DD-RSH-CAM run on GaAlSb2 (C222) finished: calculated widest band gap in the vicinity of the Fermi level = 1.223 eV, calculated HOMO-LUMO energy gap ΔE_HL = 1.223 eV
HSE06 run on Ra2CaBi2 (Cc, No. 9), rubidium atom occupying a radium lattice site (Rb_Ra) (5-fold site), 1-in-12 replacement finished: calculated widest band gap in the vicinity of the Fermi level = 1.028 eV, calculated HOMO-LUMO energy gap ΔE_HL = 0.000 eV
HSE06 run on Zn4SnGeO8 (I-4m2, No. 119) finished: calculated widest band gap in the vicinity of the Fermi level = 2.762 eV, calculated HOMO-LUMO energy gap ΔE_HL = 2.762 eV
HSE06 run on CaSnO3 (R-3), Co substituting for Ca, 1 in 8 finished: calculated widest band gap in the vicinity of the Fermi level = 3.961 eV, calculated HOMO-LUMO energy gap ΔE_HL = 3.961 eV, net μ_spin per cell = 3 Bohr magnetons, maximum local spin moment = 2.700 Bohr magnetons [expt.: undoped CaSnO3 (R-3): band gap = 4.4 eV (powder, optical absorption)]
r2SCAN+D3(BJ) run on Hg2Zn6S5Se3 (R3m), Te substituting for Se (site 1 of 3), 1 in 9 finished: calculated widest band gap in the vicinity of the Fermi level = 0.283 eV, calculated HOMO-LUMO energy gap ΔE_HL = 0.283 eV
HSE06 run on indium orthotantalate (Pnc2, No. 30) finished: calculated widest band gap in the vicinity of the Fermi level = 5.087 eV, calculated HOMO-LUMO energy gap ΔE_HL = 5.087 eV
LDA run on Cd5S2Se3 (Cm) finished: calculated widest band gap in the vicinity of the Fermi level = 0.406 eV, calculated HOMO-LUMO energy gap ΔE_HL = 0.406 eV
r2SCAN run on monoclinic Cu2SiS3, chromium atom occupying a copper lattice site (Cr_Cu) (site 1 of 2), doped with 25% chromium finished: calculated widest band gap in the vicinity of the Fermi level = 0.607 eV, calculated HOMO-LUMO energy gap ΔE_HL = 0.607 eV [expt.: undoped Cu2SiS3 (Cc): band gap = 2.56 eV (powder)]
r2SCAN run on InGaPAs (R3m, No. 160) finished: calculated widest band gap in the vicinity of the Fermi level = 0.486 eV, calculated HOMO-LUMO energy gap ΔE_HL = 0.486 eV
HSE06 run on Cs3RbAu2Sb2 (Pm, No. 6) finished: calculated widest band gap in the vicinity of the Fermi level = 1.617 eV, calculated HOMO-LUMO energy gap ΔE_HL = 1.617 eV
sX-LDA run on magnesium metasilicate post-perovskite, platinum atom occupying a silicon lattice site (Pt_Si), doped with 25% platinum finished: calculated widest band gap in the vicinity of the Fermi level = 3.838 eV, calculated HOMO-LUMO energy gap ΔE_HL = 3.838 eV [expt.: undoped MgSiO3 (enstatite, Pbca): band gap = 8.8 eV (300 K, normal-incidence specular reflectance)]
HSE06 run on BeZn2S3 (Imm2, No. 44), aluminum atom occupying a beryllium lattice site (Al_Be), 1-in-5 replacement finished: calculated widest band gap in the vicinity of the Fermi level = 3.874 eV, calculated HOMO-LUMO energy gap ΔE_HL = 0.000 eV
PBEsol run on perovskite copper(II) selenite (Pnma, No. 62), tellurium atom occupying a selenium lattice site (Te_Se), doped with 25% tellurium finished: calculated widest band gap in the vicinity of the Fermi level = 1.921 eV, calculated HOMO-LUMO energy gap ΔE_HL = 0.130 eV [expt.: undoped CuSeO3 (phase not stated): band gap = 3.9 eV]
vdW-DF3-opt1 run on scandium sesquisulfide (Fddd, No. 70) finished: calculated widest band gap in the vicinity of the Fermi level = 0.858 eV, calculated HOMO-LUMO energy gap ΔE_HL = 0.858 eV [expt.: band gap = 2.8 eV]
HSE06 run on AgTl2AsSe4 (P1) finished: calculated widest band gap in the vicinity of the Fermi level = 2.001 eV, calculated HOMO-LUMO energy gap ΔE_HL = 2.001 eV
TPSSh run on Cs2AuSb (Cmcm) finished: calculated widest band gap in the vicinity of the Fermi level = 1.771 eV, calculated HOMO-LUMO energy gap ΔE_HL = 1.771 eV